{"compound": "Ca₃In", "space_group": "Fm3̄m", "system": "+1% (001) biaxial strain", "method": "r2SCAN meta-GGA", "V/N [Å³/atom]": 32.9}
{"compound": "Mn₂P", "space_group": "P6̄2m", "system": "FM ordering", "method": "DFT-LDA", "remark": "doubtful: it relaxed to a cell whose proportions differ from the given one's by over 8%", "V/N [Å³/atom]": 10.7, "expt.": "Mn2P (P-62m): volume = 12.26 Å³/atom (diffraction)"}
{"compound": "ScAlO₃", "space_group": "R3c", "method": "DFT (PBEsol)", "V/N [Å³/atom]": 9.7, "expt.": "ScAlO3 (Pnma): volume = 9.30 Å³/atom (293 K, diffraction)"}
{"compound": "Al₂InGaO₆", "space_group": "P6̄m2", "method": "DFT (PBE)", "V/N [Å³/atom]": 11.3}
{"compound": "C₃Si₃N₈", "space_group": "R3", "method": "PET-OMat-S+D3(BJ) (machine-learned potential)", "V/N [Å³/atom]": 8.9}
{"compound": "GeSc4Te7", "space_group": "P-3m1", "method": "vdW-DF-cx", "V/N [Å³/atom]": 29.1}
{"compound": "ordered Ge₀.₈₁₂₅Si₀.₁₈₇₅", "space_group": "Cm", "method": "DFT (PBE)", "V/N [Å³/atom]": 23.2}
{"compound": "SrCu2O2", "space_group": "I41/amd", "system": "+2% biaxial strain in the (001) plane", "method": "PET-OMat-S (machine-learned potential)", "V/N [Å³/atom]": 15.4}
{"compound": "Ba₂CaZr₃O₉", "space_group": "P3̄m1", "method": "r2SCAN meta-GGA", "V/N [Å³/atom]": 14.6}
{"compound": "ZrSiC₂", "space_group": "P3m1", "method": "MACE-MPA-0 (machine-learned potential)", "V/N [Å³/atom]": 13.4}
{"compound": "CaSb₂O₆", "space_group": "Fm3̄m", "method": "SevenNet-0 (machine-learned potential)", "V/N [Å³/atom]": 13.6, "expt.": "CaSb2O6 (P-31m): volume = 13.27 Å³/atom (294 K, diffraction)"}
{"compound": "ordered Ge₀.₅Si₀.₅O₂", "space_group": "F4̄3m", "method": "MS2", "V/N [Å³/atom]": 19.2}
{"compound": "fluorite-type NiSi₂", "system": "-2.4% (110) biaxial strain", "method": "DFT (PBE)", "V/N [Å³/atom]": 13.1, "expt.": "unstrained NiSi2 (Fm-3m): volume = 13.17 Å³/atom (diffraction)"}
{"compound": "Cd₂MgS₃", "space_group": "P3m1", "method": "PET-MAD-S 1.6 (machine-learned potential)", "V/N [Å³/atom]": 24.4}
{"compound": "ordered W₀.₂₅Mo₀.₇₅S₂", "space_group": "P6̄m2", "method": "rev-vdW-DF2", "V/N [Å³/atom]": 17.9}
{"compound": "SnGeSSe", "space_group": "Pm", "system": "+1.5% (001) biaxial strain", "method": "rVV10", "V/N [Å³/atom]": 26.2}
{"compound": "MnZn₃", "space_group": "Pm3̄m", "method": "DFT-LDA", "V/N [Å³/atom]": 12.2}
{"compound": "α-NaOH", "system": "input structure: Cmcm, No. 63", "method": "DFT (PBE)", "V/N [Å³/atom]": 11.3, "expt.": "NaOH (P21/m): volume = 10.98 Å³/atom (diffraction)"}
{"compound": "HfTi₃AlN₃", "space_group": "P3̄m1", "system": "uniaxially strained by +3.6% along [0001]", "method": "PET-OMat-S (machine-learned potential)", "V/N [Å³/atom]": 12.2}
{"compound": "Ba₂PbTi₃O₉", "space_group": "P4/mmm", "system": "under 5 GPa pressure", "method": "r2SCAN meta-GGA", "V/N [Å³/atom]": 12.3}
{"compound": "GeSi3O8", "space_group": "C2", "system": "+1% biaxial strain in the (001) plane", "method": "rigid-ion Morse (force field)", "V/N [Å³/atom]": 14.9}
{"compound": "Zr₂PbO₃", "space_group": "P6̄m2", "method": "DFT (PBEsol)", "V/N [Å³/atom]": 14.3}
{"compound": "ZrTa₂C₃", "space_group": "P2₁/m", "system": "uniaxially strained by -1% along [001]", "method": "r2SCAN meta-GGA", "V/N [Å³/atom]": 11.6}
{"compound": "rock salt PbTe", "system": "under 3 GPa pressure", "method": "SevenNet-l3i5 (machine-learned potential)", "V/N [Å³/atom]": 33.2, "expt.": "PbTe (Fm-3m) at ambient pressure: volume = 33.36 Å³/atom (120 K, diffraction)"}